{"formula": "ZrSiS", "sg": "P4/nmm", "xc": "r2SCAN", "V/N [Å3/atom]": 17, "measured": "volume 16.86 Å³/atom (diffraction)"}
{"formula": "monoclinic Pb3ZrHf2O9", "sg": "Cm", "xc": "MACE-MPA-0 (machine-learned potential)", "V/N [Å3/atom]": 15}
{"formula": "tetragonal CaPd2As2", "sg": "I4/mmm", "xc": "PET-MAD-S 1.6 (machine-learned potential)", "V/N [Å3/atom]": 19}
{"formula": "triclinic ordered Si0.75Ge0.25O2", "sg": "P1", "xc": "PBEsol", "remark": "doubtful", "V/N [Å3/atom]": 18}